{"compound": "TaSiC2", "space_group": "P3m1", "method": "GGA-PBE", "lattice constant a [Å]": 3.218, "lattice constant c [Å]": 5.554}
{"compound": "strontium copper nickel arsenide (SrCuNiAs2)", "space_group": "I-4m2", "method": "DFT-LDA", "density of states within about 0.2 eV of the Fermi level [states/eV per atom]": 0.378}
{"compound": "molybdenum", "system": "(110) facet, film 19.9 angstroms in thickness", "method": "GGA-PBEsol", "work function [eV]": 4.7, "measured": "work function = 4.95 eV ((110) face)"}
{"compound": "NbHfNO3", "space_group": "P21", "system": "(100) facet, film 9.9 angstroms in thickness", "method": "GGA-PBEsol", "surface energy [J/m2]": 1.4}
{"compound": "NbTi2CN2", "space_group": "Immm", "method": "SevenNet-0 (machine-learned potential)", "energy of formation [eV/atom]": -1.3}
{"compound": "Ga3PSb2", "space_group": "P3m1", "system": "Ga_i^0, 24-atom host supercell, chemical potentials taken from the elemental phases", "method": "DFT-LDA", "remark": "doubtful: it includes the strain energy of another functional's geometry", "defect formation energy [eV]": 1.6}
{"compound": "indium aluminum arsenide (In2AlAs3)", "space_group": "Imm2", "system": "(100) facet, film 8.4 angstroms in thickness", "method": "GGA-PBEsol", "surface energy [J/m2]": 0.6}
{"compound": "intermetallic MnFePdNi", "space_group": "P4mm", "method": "optB88-vdW", "density of states within about 0.2 eV of the Fermi level [states/eV per atom]": 0.716, "mean Fermi velocity [10⁵ m/s]": 3.510, "spin polarisation near the Fermi level [%]": -53.55, "largest spin moment on one atom [μB]": 3.555}
{"compound": "InGaSeTe", "space_group": "P3m1", "system": "sheet, 1 layer", "method": "DFT-LDA", "remark": "doubtful", "electron affinity [eV]": 4.3}
{"compound": "CuPt-ordered InGaAs2", "space_group": "R3m", "system": "Si substituting for Ga, 1 in 7", "method": "r2SCAN+D3(BJ)", "calculated gap between filled and empty levels [eV]": 0.000}
{"compound": "AlIr", "space_group": "R-3m", "system": "(11-20) surface, 4.2 Å film", "method": "r²SCAN", "remark": "doubtful: it includes the strain energy of another functional's geometry", "surface energy [J/m2]": 2.3}
{"compound": "hafnium titanium silicide (HfTiSi4)", "space_group": "Amm2", "system": "(010) facet, film 3.6 angstroms in thickness", "method": "GGA-PBEsol", "work function [eV]": 4.6}
{"compound": "beta-tin", "space_group": "I41/amd", "system": "(100) facet, film 11.9 angstroms in thickness", "method": "GGA-PBE", "remark": "doubtful", "mean distance to the nearest neighbour [Å]": 3.002, "distance between the film's outermost nuclei [Å]": 8.677, "shortest distance between two atoms [Å]": 2.997}
{"compound": "Bi2BrI5", "space_group": "Cm", "system": "sheet, 1 layer", "method": "r2SCAN+rVV10", "remark": "doubtful", "ionization energy [eV]": 6.8}
{"compound": "Ti2SiO6", "space_group": "C2", "method": "MACE-MPA-0 (machine-learned potential)", "volume [Å³/atom]": 17}
{"compound": "magnesium cadmium zinc oxide (MgCd3Zn4O8)", "space_group": "Cm", "method": "HSEsol", "calculated widest gap near the Fermi level [eV]": 1.935, "calculated gap between filled and empty levels [eV]": 1.935}
{"compound": "CdZnO2", "space_group": "P3m1", "system": "(11-20) surface, 6.7 Å film", "method": "GGA-PBEsol", "electron affinity [eV]": 4.9}
{"compound": "rubidium potassium nickel fluoride (RbKNiF6)", "space_group": "F-43m", "method": "GGA-PBEsol", "mean electron mass [m_e]": 2.90}
{"compound": "intermetallic Ni3Al4", "space_group": "C2/m", "system": "(001) facet, film 13.6 angstroms in thickness", "method": "GGA-PBEsol", "mean distance to the nearest neighbour [Å]": 2.383, "distance between the film's outermost nuclei [Å]": 11.96, "shortest distance between two atoms [Å]": 2.337}
{"compound": "3R-tantalum(IV) sulfide", "space_group": "R3m", "system": "2D form, 4-layer stack", "method": "PBE+D3(BJ)", "density of states within about 0.2 eV of the Fermi level [states/eV per atom]": 0.734}
{"compound": "1T-tin(IV) selenide", "space_group": "P-3m1", "method": "DFT-LDA", "volume [Å³/atom]": 25, "measured": "volume = 25.64 Å³/atom (diffraction)"}
{"compound": "Hf2TeSe3", "space_group": "P-3m1", "method": "PBE+D3(BJ)", "volume [Å³/atom]": 26}
{"compound": "intermetallic K4PtPd", "space_group": "R-3m", "method": "r2SCAN+rVV10+SOC", "remark": "doubtful: it includes the strain energy of another functional's geometry", "energy of formation [eV/atom]": 0.1}
{"compound": "intermetallic TaTiAl8", "space_group": "P2/m", "method": "LAK", "density of states within about 0.4 eV of the Fermi level [states/eV per atom]": 0.461}